Computed values

## wurtzite-stannite Cu2CdGeS4 (Pmn21), Bi substituting for Cd, 1 in 4
HISS results
remark: doubtful
calculated width of the largest electronic gap close to EF: 1.218 eV
experiment: undoped Cu2CdGeS4 (orthorhombic wurtzite-like, Pmn21): band gap 2.05 eV (quoted from earlier experiment)

## A15 AuTa3
r2SCAN+rVV10 results
D(E) averaged from about 0.4 eV below to about 0.4 eV above EF: 1.070 states/eV per atom

## Ba2Ge3PdZn4 (C222, #21), indium on the zinc site (site 1 of 3), 1/12 substitution
LDA results
remark: doubtful: it includes the strain energy of another functional's geometry
substitution energy: 0.06 eV

## Li2PtH6 (lithium hexahydridoplatinate(IV)) (Fm-3m, #225), (111) face, 3.8 Å thick layer
HSE06+BSE results
electron–hole binding energy of the lowest direct excitonic state: 1.854 eV
photon energy of the first optically allowed exciton resonance: 3.750 eV

## In2ScY2(100) slab (P4/mbm, #127), 3.9 Å thick layer
HSE06 results
D(E) averaged from about 0.2 eV below to about 0.2 eV above EF: 0.965 states/eV per atom

## MnSb2Sr(100) slab (P4/nmm, #129), 6.5 Å thick layer
BLYP results
remark: not the ground state
magnetic moment per atom: 0.55 μB per atom

## Ni7Sn (Fm-3m, #225), platinum on the nickel site (next to 12 Ni), 1/28 substitution
PBEsol results
lattice parameter a: 7.184 Å
mean dopant–neighbour distance over the 12 closest atoms: 2.581 Å
ΔV/V (per-atom volumes): 1.131 %

## ordered Sc0.375In0.125Al0.5N (Pm, #6), oxygen on the nitrogen site (site 3 of 8), dopant: O, 4.17%
r2SCAN+D3(BJ)-ATM results
total spin magnetic moment of the cell: 1 Bohr magnetons
largest local magnetic moment (spin contribution): 0.110 Bohr magnetons

## BaIrO6Sb (P312, #149)
r2SCAN results
mean atomic volume: 15.6 A^3/atom

## Hf2Se2Te4Ti, neutral tellurium vacancy (next to 1 Hf and 2 Ti) in a sheet, vs. pure elements, 27 atoms/cell
PBEsol results
E_form: 1.92 eV

## Al4CoIr2Ru5Ti4 (Imm2, #44), middle impurity pair
PET-OMAD-S (machine-learned potential) results
energy of the pair relative to the two isolated defects: 0.203 eV

## ordered Sc2CS0.5Se0.5(11-20) slab (P-6m2, #187), 6.9 Å thick layer
r2SCAN results
specific surface energy: 1.56 J/m^2